rSCAN gives AgZrF₆ in Fm-3m, cubic (remark: doubtful: it includes the strain energy of another functional's geometry) a ΔHf of -2.95 eV atom⁻¹.

HSE06+D3(BJ) predicts that C₃₀H₁₀F₆N₂O₄S₂ in P2₁/c, monoclinic has a computed direct band gap of 1.593 eV.

rVV10 gives SnHgSeTe in Amm2, orthorhombic a volume per atom of 30.3 Å³ per atom.

HSE06 gives rock-salt strontia a cell parameter a of 5.166 Å, a volumetric mass density of 4.992 g/cc, an average nearest-neighbour interatomic distance of 2.583 Å and a shortest Sr nearest-neighbor distance of 2.583 Å. Experimentally, it has a = 5.14 Å and a density of 5.1 g/cm³ (cubic, 298 K).

PBEsol gives ScTiMn2Cu8Ga4 in I4/mmm a net magnetization of 0.47 μ_B/atom.

r²SCAN gives Nb₇Ti₂ in C2/m, monoclinic (under 2 GPa) a cell parameter a of 13.52 Å, a cell parameter along the b axis of 4.632 Å, a unit-cell edge length c of 5.434 Å, a volumetric mass density of 7.826 g/cc, an average nearest-neighbour interatomic distance of 2.782 Å and a ⟨d⟩ from the Ti site to its 8 NNs of 2.860 Å.

r²SCAN predicts that Zn₃Mg₂Se₃Te₂ in R3m, rhombohedral has an effective mass of electrons of 0.15 mₑ.

evGW0@r²SCAN gives Ag4Ge2S4TeSe in Cm (-1% biaxial strain in the (001) plane) a computed direct band gap of 1.413 eV.

r²SCAN predicts that Cd₇MgS₅Se₃ in P3m1, trigonal has a ΔHf of -0.87 eV atom⁻¹.

DSH gives HgPb₂O₂Cl₂ in C2/m, monoclinic a strong-absorption onset (α = 10 μm⁻¹) of 4.591 eV, a reflectivity R(λ = 589 nm) of 13.97 %, an optical constant n at 589 nm of 2.194, an imaginary part of the refractive index at 589 nm of 0.000, an optical constant n at 193 nm of 2.583 and an imaginary part of the refractive index at 193 nm of 1.337.

DSH predicts that Zn₂PN₃ in Cmc2₁, orthorhombic has a computed band gap Eg of 4.62 eV. In the lab, Zn2PN3 (Cmc21) shows a band gap of 3.7 eV (powder, diffuse reflectance).

r²SCAN gives FeRh in I4₁/amd, tetragonal a volumetric mass density of 9.836 g/cc, an average nearest-neighbour interatomic distance of 2.578 Å, a cell parameter a of 3.645 Å, a unit-cell edge length c of 8.068 Å and a ⟨d⟩ from the Fe site to its 12 NNs of 2.671 Å.

r²SCAN+rVV10 predicts that C₄H₁₀Cl₂N₁₀Zn in C2/c, monoclinic (under 8 GPa) (remark: doubtful) has a harmonic mean of the directional hole effective masses of 6.279 mₑ.

PET-OMat-S (machine-learned potential) predicts that Ba4Mg8SnBiAs6 in I-42m (remark: without LO-TO splitting) has a maximum zone-center phonon frequency (no LO-TO splitting) of 257 1/cm.

HSE06 gives Al₂B₃N₅ in I-4m2, tetragonal a computed direct band gap of 4.658 eV.

HSE06 predicts that CsRbV2N4 in F-43m has a volume per atom of 17.5 Å³ per atom.